First-principles data

mBJ run on alpha-O, at p = 4.5 GPa finished: largest spin moment on one atom = 0.884 μB
DFT-LDA run on tetragonal O6 Ta2 V1 (P42/mnm, No. 136) (remark: not the ground state) finished: largest spin moment on one atom = 2.306 μB
DFT (PBEsol) run on SrCr2NiF8 (Cmmm) (remark: doubtful) finished: largest spin moment on one atom = 3.017 μB
HSE06 hybrid DFT run on monoclinic Ba1 Fe2 O14 P4 (C2/c, No. 15) (remark: not the ground state) finished: largest spin moment on one atom = 4.261 μB
BEEF-vdW run on monoclinic F2 Mn1 S6 (C2/m, No. 12), spins antiparallel between neighbouring (010) planes finished: largest spin moment on one atom = 4.513 μB
PBEsol+SOC run on cubic Co1 Lu1 (Pm-3m, No. 221) finished: largest spin moment on one atom = 0.481 μB, largest orbital moment on one atom, in size = 0.029 μB
DFT-LDA run on trigonal Pt2 Re2 Se5 Te3 (P3m1, No. 156) (remark: doubtful) finished: largest spin moment on one atom = 0.910 μB
DFT-LDA run on MnGe4S5 (I4), on the lattice of MnGe4Se5 finished: largest spin moment on one atom = 4.054 μB
HSE06 hybrid DFT run on trigonal Al1 Cu1 F6 (P-3, No. 147), (0001)-plane biaxial strain: -1.6% (remark: doubtful) finished: largest spin moment on one atom = 1.233 μB
r2SCAN meta-GGA run on rhombohedral Co1 O3 Ti1 (R-3, No. 148) (remark: not the ground state) finished: largest spin moment on one atom = 2.623 μB; vs measured: ordered moment = 3.08 μB (ilmenite, for Co, 1.5 K, neutron powder diffraction)
HSE03 run on Hf2VS4Te2 (Cm) finished: largest spin moment on one atom = 1.780 μB
DFT (PBEsol) run on trigonal Cr1 Cs1 O6 S1 (P312, No. 149), in the CsMoSO6 lattice finished: largest spin moment on one atom = 1.064 μB
HSEsol run on tetragonal Hf1 O4 V1 (P-421m, No. 113), in the HfNbO4 lattice finished: largest spin moment on one atom = 1.009 μB
HISS run on tetragonal Bi2 Cl1 O4 Tm1 (P4/mmm, No. 123) finished: largest spin moment on one atom = 1.949 μB
DFT (PBEsol) run on MnHgF2 (C2/m), +2% biaxial strain in the (001) plane finished: largest spin moment on one atom = 4.440 μB, energy relative to the unstrained cell = 4.044 meV/atom, mean in-plane stress, positive in tension = 1.768 GPa
r2SCAN meta-GGA run on triclinic C20H14MnS10 (P-1, No. 2) finished: largest spin moment on one atom = 3.641 μB